DFT results

Measurements on Cs2MgCl4 (Pnma) find a volume of 34.72 Å³/atom (diffraction). According to r2SCAN+rVV10, tetragonal Cs2MgCl4 [I4/mmm] has a volume of 30.6 Å³/atom.
According to r2SCANh, La12Ta3ReO28 [Pm] has a calculated band gap of 1.59 eV.
Experimentally, Tl2WO4 (phase not stated) has a formation enthalpy of -1159 kJ/mol, or -1.716 eV/atom (298 K). According to r²SCAN, Tl2WO4 [P-3m1] has an energy of formation of -1.75 eV/atom.
At the r2SCAN+U+rVV10 level, a (001) slab of monoclinic Cr12Ge6O27Cl4F2 [C2] shows a surface energy of 0.05 J/m2.
At the r2SCAN+rVV10 level, orthorhombic RbInGa2F8 [Pmmn] shows a hole self-trapping energy of 1.23 eV and a depth of the self-trapped hole's level of 2.49 eV.
At the r²SCAN level, tetragonal SrPdSnSe2S2 [P4/nbm] shows a volume of 26.7 Å³/atom.
According to r²SCAN, tetragonal HfBi [P4/nmm] has a density of 11.35 g/cm³, an energy above competing phases of 97 meV/atom, a cohesive energy of 4.47 eV/atom and a states at Fermi level of 0.47 per eV per atom.
According to r2SCAN+U, monoclinic Tl4PbCdV6O24 [C2/m] (element: O, face: (1 0 1)) has an energy of a vacancy of O in a face of 0.25 eV.
According to r²SCAN, a (111) slab of orthorhombic Si2(CN2)N2 [Aea2] (remark: may be polar) has a surface energy of 1.72 J/m2.
At the r²SCAN level, tetragonal Lu5Pd2Cu2 [I4/mmm] shows a density of 10.71 g/cm³, an energy above competing phases of 35 meV/atom, a cohesive energy of 4.68 eV/atom and a states at Fermi level of 0.64 per eV per atom.
At the r2SCAN+rVV10 level, monoclinic AsS3 [C2] shows a calculated band gap of 2.09 eV.
According to r²SCAN, pyrochlore calcium pyroantimonate has an energy of formation of -2.33 eV/atom.
At the r2SCAN+rVV10 level, hexagonal Ta9S16 [P63mc] shows a density of 7.64 g/cm³, an energy above competing phases of 59 meV/atom, a cohesive energy of 6.17 eV/atom and a states at Fermi level of 0.37 per eV per atom.
At the r²SCAN level, tetragonal W2Ru5BeB2 [P4/mbm] shows a density of 12.70 g/cm³, an energy above competing phases of -63 meV/atom, a cohesive energy of 6.68 eV/atom and a states at Fermi level of 0.32 per eV per atom.
According to r²SCAN, a (001) slab of tetragonal Ta3Pt [P4/nmm] (slab: large) has an adsorption energy of H by r2SCAN of -0.39 eV.
At the HSE06 level, rhombohedral Mg23OsMo8O48 [R3] shows an energy of formation of -2.38 eV/atom.
At the r²SCAN level, monoclinic SnIrBr5 [P21] shows a shear modulus of 4 GPa and a Young's modulus of 11 GPa.
According to r2SCAN+rVV10, the (3-1-21) surface of YGa3Te6 [P-31c] has an ionization energy of 5.71 eV.
At the HSE06 level, hexagonal La3AlTiS7 [P63] shows a calculated least direct gap of 1.29 eV.
According to HSE06, monoclinic AlWO4 [C2/m] has a calculated band gap of 2.34 eV.
According to PBEsol, monoclinic ZrW3Re4N12 [C2/m] has a bulk modulus of 255 GPa.
According to r²SCAN, a (102) slab of tetragonal Nb4CoGa [P4/mcc] (non-spin-polarized) has a work function of 3.88 eV.
At the PBEsol level, monoclinic Ba2Pt9Si5Sb [C2] shows a density of 11.23 g/cm³, an energy above competing phases of 82 meV/atom and a states at Fermi level of 0.23 per eV per atom.
At the r²SCAN level, a (10-1) slab of monoclinic silver(II) oxide shows a surface energy of 1.03 J/m2.